We ran GGA-PBEsol on orthorhombic Mn3Pt4Ni4 in Immm ((001) biaxial strain, ε = -0.75%) (remark: not the ground state) and found that its electronic density of states near the Fermi level (within about 0.4 eV) is 1.333 states/eV per atom, its spin polarization near E_F is 13.04 %, its largest atomic spin magnetic moment is 3.118 μ_B, its E(ε) − E(0) is 1.452 meV atom⁻¹ and its half-trace of the in-plane stress tensor (compression negative) is -2.519 GPa.
When cubic Sr2ScAgO6 in Fm-3m is calculated with GGA-PBEsol, the volume per atom is 12.7 Å³/atom.
When orthorhombic IrCo5Ag2 in Amm2 (under uniaxial strain of -0.5% in the [001] direction) is calculated with HISS, the calculated energy band gap is 0.00 eV.
When orthorhombic CsPbBr3 in Pnma (under uniaxial strain of -0.8% in the [010] direction) is calculated with r²SCAN, the onset energy of strong light absorption (abs. coeff. 10/μm) is 4.198 eV, the reflectance R at λ = 589 nm is 12.49 %, the index of refraction at 589 nm is 2.093, the k at 589 nm is 0.000, the index of refraction at 193 nm is 1.249 and the k at 193 nm is 1.496.
In experiments on DyCu2Si2 (I4/mmm), the ordered moment is 8.2 μB (for Dy, neutron powder diffraction). We ran PBEsol+SOC on tetragonal DyCu2Si2 in I4/mmm and found that its largest atomic spin magnetic moment is 4.565 μ_B.
We ran MS1 on GaAl5P5Sb in P3m1 and found that its volume per atom is 22.0 Å³/atom.
We ran MS0 on tetragonal Mn2Ru4SiGe in P4/mmm (at the lattice parameters of Mn2Co4SiGe) and found that its calculated energy band gap is 0.00 eV.
In the lab, unstrained MgMoO4 (C2/m) shows a volume of 13.23 Å³/atom (293 K, diffraction). We ran r²SCAN on beta-MgMoO4 (under uniaxial strain of +3% in the [100] direction) and found that its volume per atom is 13.5 Å³/atom.